First-principles data

formula & space group & system & theory & result & observed \\
\hline
potassium strontium magnesium sulfide (K2SrMg2S4) & C2/m, No. 12 & - & SCAN0 & calculated direct gap E_g,dir 4.613 eV & - \\
Na2In2SeTe3 & C2 & - & DD-RSH-CAM & calculated direct gap E_g,dir 2.606 eV & - \\
PbHgSTe & Pmm2, No. 25 & at the lattice parameters of CdHgSTe & DFT-HSE06 & calculated direct gap E_g,dir 1.355 eV & - \\
SnPt3S6Se2 & P3m1 & - & HSE06+D3(BJ) & calculated direct gap E_g,dir 1.302 eV; hole eff. mass (directional harmonic avg.) 0.898 mₑ & - \\
barium strontium telluride (Ba4SrTe5) & I4/mmm, No. 139 & - & DD-RSH-CAM & calculated direct gap E_g,dir 2.757 eV & - \\
yttrium scandium gallium nitride (Y2Sc2GaN5) & Immm, No. 71 & - & DFT-HSE06 & calculated direct gap E_g,dir 1.858 eV & - \\
GeZr2S3Se3 & P3m1, No. 156 & ε_biax = +1.5% in the (10-10) plane & DFT-HSE06 & calculated direct gap E_g,dir 1.382 eV & - \\
Sr2OTe & P4/nmm, No. 129 & - & DFT-HSE06 & calculated direct gap E_g,dir 2.843 eV & - \\
gallium aluminum nitride (GaAl2N3) & P63mc, No. 186 & ε_biax = -0.5% in the (0001) plane & DFT-HSE06 & calculated direct gap E_g,dir 4.607 eV & GaAl2N3 (alloy, P63mc): band gap 4.87 eV (film, optical transmittance and reflectance) \\
Li3H3N2 & Pm, No. 6 & - & DD-r2SCANH & calculated direct gap E_g,dir 5.023 eV & - \\
BiSeBr & P21/m, No. 11 & - & r2SCAN+D3(BJ) & calculated direct gap E_g,dir 1.833 eV & BiSeBr (Pnma): smallest direct gap 1.54 eV (film, room-temperature photoluminescence peak) \\
NaSrTeI & R3m, No. 160 & - & WC & calculated direct gap E_g,dir 2.516 eV & - \\
Mg8SeSTe6 & Pm, No. 6 & uniaxial strain ε = -1% along [010] & DFT-r2SCAN & calculated direct gap E_g,dir 3.041 eV & - \\
delafossite CuAlO2 & R-3m & - & mBJ & calculated direct gap E_g,dir 3.247 eV & - \\
BaScO2F & P4/mmm, No. 123 & - & r2SCAN0+SOC & calculated direct gap E_g,dir 6.327 eV & - \\
Ge3Si3C2 & Pmm2 & at 6 GPa & GFN1-xTB (tight binding) & calculated direct gap E_g,dir 0.333 eV & - \\